First-principles data

Task: estimate the PBEsol result for BaAg2Ga (space group R-3m) (+1.5% biaxial strain in the (0001) plane).
Answer: lattice constant a 4.636 Å, lattice constant c 16.88 Å, density 6.704 g/cm³, mean distance to the nearest neighbour 2.859 Å, shortest distance from Ag to its first shell of neighbours 2.718 Å and longest distance from Ag to its first shell of neighbours 2.837 Å

Task: estimate the r²SCAN result for tetragonal KNbO<sub>3</sub> (-1.5% uniaxial strain parallel to [110]).
Answer: energy relative to the unstrained cell 2.392 meV/atom and uniaxial stress, positive in tension -3.913 GPa

Q: What does SevenNet-0 (machine-learned potential) give for Sc<sub>2</sub>Ga<sub>2</sub>AlN<sub>5</sub> (space group R3m)?
A: The volume is 10.1 Å³/atom.

Task: estimate the PBE result for Pt<sub>5</sub>Co<sub>4</sub>Pd (space group P4/m).
Answer: density of states within about 0.2 eV of the Fermi level 1.397 states/eV per atom, spin polarisation near the Fermi level -59.99 % and largest spin moment on one atom 1.920 μB

Task: estimate the PBEsol result for Hf<sub>2</sub>Ti<sub>2</sub>VN<sub>5</sub> (space group I4/mmm) (-1% (001) biaxial strain).
Answer: lattice constant a 3.033 Å, lattice constant c 21.64 Å, density 9.571 g/cm³, mean distance to the nearest neighbour 2.072 Å, shortest distance from Ti to its first shell of neighbours 1.990 Å and longest distance from Ti to its first shell of neighbours 2.280 Å

Task: estimate the r²SCAN result for PtCu<sub>2</sub> (space group P-3m1) (remark: doubtful: it includes the strain energy of another functional's geometry).
Answer: formation energy -0.11 eV/atom

Task: estimate the PBEsol result for LuGaO<sub>3</sub> (space group P6<sub>3</sub>/mmc) ([0001], [11-20] shear strain component = +0.75%).
Answer: electron effective mass 0.30 m_e

Task: estimate the PBEsol result for Al<sub>5</sub>Cl<sub>9</sub> (space group R-3c) (under an applied pressure of 6 GPa).
Answer: lattice constant a 10.97 Å, lattice constant c 15.67 Å, density 2.771 g/cm³, mean distance to the nearest neighbour 2.418 Å and mean distance from the Al site to its first shell of neighbours 2.943 Å

Q: What does GFN1-xTB (tight binding) give for GeSi2N4 (space group P21/m) (+1% biaxial strain in the (010) plane)?
A: The hole mass (harmonic mean over directions) is 2.131 m_e, the energy relative to the unstrained cell is 2.596 meV/atom and the mean in-plane stress, positive in tension is 3.466 GPa.

In experiments on AlTaO4 (C2/m), the volume is 11.73 Å³/atom (diffraction).
Q: What does vdW-DF2 give for AlTaO<sub>4</sub> (space group I-4m2)?
A: The volume is 12.3 Å³/atom.

Task: estimate the PBEsol result for GaAlSb<sub>2</sub> (space group P3m1) (-0.5% (10-10) biaxial strain).
Answer: lattice constant c 21.12 Å, density 4.929 g/cm³, mean distance to the nearest neighbour 2.644 Å, shortest distance from Ga to its first shell of neighbours 2.633 Å, longest distance from Ga to its first shell of neighbours 2.653 Å and strain normal to the (10-10) plane 0.331 %

Task: estimate the MACE-MPA-0 (machine-learned potential) result for KInClBr (space group P4mm) (+2% (100) biaxial strain).
Answer: energy relative to the unstrained cell 2.416 meV/atom and mean in-plane stress, positive in tension 0.566 GPa

Q: What does LDA give for Tl<sub>2</sub>CdSnTe<sub>4</sub> (space group I-42m) (-0.75% uniaxial strain parallel to [110])?
A: The calculated band gap is 0.29 eV.

Q: What does r²SCAN give for YBa<sub>2</sub>Cu<sub>3</sub>O<sub>7</sub> (space group Pmmm) (+0.5% (001) biaxial strain)?
A: The density of states within about 0.4 eV of the Fermi level is 0.254 states/eV per atom, the energy relative to the unstrained cell is 0.651 meV/atom and the mean in-plane stress, positive in tension is 1.571 GPa.

Q: What does PBE give for AlGaN<sub>2</sub> (space group P3m1) (remark: without LO-TO splitting)?
A: The highest zone-center phonon is 752 cm-1.

Q: What does r²SCAN give for SnPbSi<sub>2</sub>Ge<sub>4</sub> (space group I-4) (-1% (001) biaxial strain)?
A: The energy relative to the unstrained cell is 1.909 meV/atom and the mean in-plane stress, positive in tension is -1.143 GPa.